Calculations on tetragonal Fe₅Co₄Pt in P4/mmm with DFT (PBEsol) yield a lattice constant a of 2.752 Å, a length of lattice vector c of 15.11 Å, a calculated density of 10.30 g cm⁻³, an average distance from each atom to its closest neighbor of 2.438 Å, a smallest first-neighbour distance of platinum of 2.654 Å and a longest Pt bond length in the first coordination shell of 2.752 Å.
Calculations on orthorhombic Mo₂NiPt in Pmm2 with r2SCAN meta-GGA yield a lattice constant a of 2.688 Å, a lattice parameter b of 4.355 Å, a length of lattice vector c of 4.831 Å, a calculated density of 13.09 g cm⁻³, an average distance from each atom to its closest neighbor of 2.675 Å and a smallest first-neighbour distance of molybdenum of 2.679 Å.
Calculations on chalcopyrite ZnGeAs₂ (P = 0.5 GPa) with DFT (PBEsol) yield a lattice constant a of 5.647 Å, a length of lattice vector c of 11.17 Å, a calculated density of 5.366 g cm⁻³, an average distance from each atom to its closest neighbor of 2.434 Å and a ⟨dNN⟩ (Zn site, 4-fold coordination) of 2.432 Å. In experiments on ZnGeAs2 (I-42d) at ambient pressure, the density is 5.26 g/cm³ (298 K, pycnometry). In experiments on ZnGeAs2 (chalcopyrite, I-42d) at ambient pressure, a = 5.672, c = 11.153 Å (298 K).
Calculations on In2PbCl2Br2 in C2/m (-1.2% biaxial strain in the (001) plane) with r2SCAN+rVV10 yield a lattice constant a of 15.19 Å, a lattice parameter b of 4.231 Å, a length of lattice vector c of 7.793 Å, a calculated density of 4.826 g cm⁻³, an average distance from each atom to its closest neighbor of 2.977 Å and a smallest first-neighbour distance of lead of 2.892 Å.
Calculations on monoclinic LiH₃O₂ in C2/m (-0.75% (001) biaxial strain) with HSE06+D3 yield a lattice constant a of 7.216 Å, a lattice parameter b of 8.131 Å, a length of lattice vector c of 3.128 Å, a calculated density of 1.608 g cm⁻³, an average distance from each atom to its closest neighbor of 1.146 Å and a smallest first-neighbour distance of oxygen of 0.966 Å. When LiH3O2 (C2/m) is measured, a = 7.37, b = 8.26, c = 3.19 Å (diffraction, on the paper's own axes). When unstrained LiH3O2 (C2/m) is measured, the density is 1.51 g/cm³ (293 K).
Calculations on tetragonal Ba₂CaRuO₆ in I4/m with r2SCAN meta-GGA (remark: not the ground state) yield a lattice constant a of 5.904 Å, a length of lattice vector c of 8.366 Å, a calculated density of 5.829 g cm⁻³ and an average distance from each atom to its closest neighbor of 2.143 Å.
Calculations on monoclinic SrGaTaO₅ in C2/c (-0.75% strain applied along the [010] axis) with HSE06 hybrid DFT yield a lattice constant a of 6.981 Å, a lattice parameter b of 9.174 Å, a length of lattice vector c of 7.524 Å, a calculated density of 6.338 g cm⁻³, an average distance from each atom to its closest neighbor of 1.949 Å and a smallest first-neighbour distance of gallium of 1.840 Å.
With r2SCAN+D3(BJ), we obtain for triclinic C₁₄H₁₆N₂O₆ in P-1 (P = 2 GPa) a lattice constant a of 3.891 Å, a lattice parameter b of 8.496 Å, a length of lattice vector c of 9.091 Å, a calculated density of 1.748 g cm⁻³, an average distance from each atom to its closest neighbor of 1.171 Å and a smallest first-neighbour distance of hydrogen of 1.006 Å.
Calculations on monoclinic V₄AgAuS₈ in Cm (P = 4.5 GPa) with r2SCAN meta-GGA yield a lattice constant a of 6.279 Å, a lattice parameter b of 14.81 Å, a length of lattice vector c of 6.265 Å, a calculated density of 5.036 g cm⁻³, an average distance from each atom to its closest neighbor of 2.295 Å and a smallest first-neighbour distance of silver of 2.289 Å.
Calculations on hexagonal CoNi₅ in P-62m (+2% (0001) biaxial strain) with DFT (PBEsol) yield a lattice constant a of 4.329 Å, a length of lattice vector c of 3.944 Å, a calculated density of 9.143 g cm⁻³, an average distance from each atom to its closest neighbor of 2.442 Å, a smallest first-neighbour distance of nickel of 2.441 Å and a longest Ni bond length in the first coordination shell of 2.503 Å.
Calculations on tetragonal HfMn₂Ni₉ in P4/mmm with r2SCAN meta-GGA yield a lattice constant a of 3.611 Å, a length of lattice vector c of 10.76 Å, a calculated density of 9.665 g cm⁻³, an average distance from each atom to its closest neighbor of 2.507 Å, a smallest first-neighbour distance of hafnium of 2.554 Å and a longest Hf bond length in the first coordination shell of 2.618 Å.
With DFT (PBEsol), we obtain for monoclinic Co₂NiCu in P2₁/m (-1.5% strain applied along the [100] axis) a lattice constant a of 4.226 Å, a lattice parameter b of 2.475 Å, a length of lattice vector c of 8.205 Å, a calculated density of 9.450 g cm⁻³, an average distance from each atom to its closest neighbor of 2.422 Å and a smallest first-neighbour distance of cobalt of 2.409 Å.
With r2SCAN meta-GGA, we obtain for tetragonal Ba₂Au₄CuGe₃ in P-4m2 a lattice constant a of 4.620 Å, a length of lattice vector c of 10.43 Å, a calculated density of 10.03 g cm⁻³ and an average distance from each atom to its closest neighbor of 2.800 Å.
Calculations on orthorhombic La₂CuO₄ (-1.5% strain applied along the [010] axis) with r2SCAN meta-GGA yield a lattice constant a of 5.333 Å, a lattice parameter b of 12.93 Å, a length of lattice vector c of 5.509 Å, a calculated density of 7.090 g cm⁻³, an average distance from each atom to its closest neighbor of 2.141 Å and a smallest first-neighbour distance of oxygen of 1.921 Å. When La2CuO4 (Cmce) is measured, a = 5.37, b = 13.15, c = 5.406 Å (diffraction, on the paper's own axes). When unstrained La2CuO4 (Cmce) is measured, the density is 7.03 g/cm³ (single crystal, annealed in N2).
Calculations on hexagonal TiNiGe in P-62m with r2SCAN meta-GGA yield a lattice constant a of 6.209 Å, a length of lattice vector c of 3.699 Å, a calculated density of 7.230 g cm⁻³, an average distance from each atom to its closest neighbor of 2.460 Å, a smallest first-neighbour distance of nickel of 2.375 Å and a longest Ni bond length in the first coordination shell of 2.941 Å. In the lab, TiNiGe (NiTiSi type, Pnma) shows a density of 7.11 g/cm³ (293 K, X-ray density, X-ray diffraction).
Calculations on Mg2Al2S3Te2 in P-3m1 with HSE06+D3 yield a lattice constant a of 3.928 Å, a length of lattice vector c of 16.12 Å, a calculated density of 3.499 g cm⁻³ and an average distance from each atom to its closest neighbor of 2.418 Å.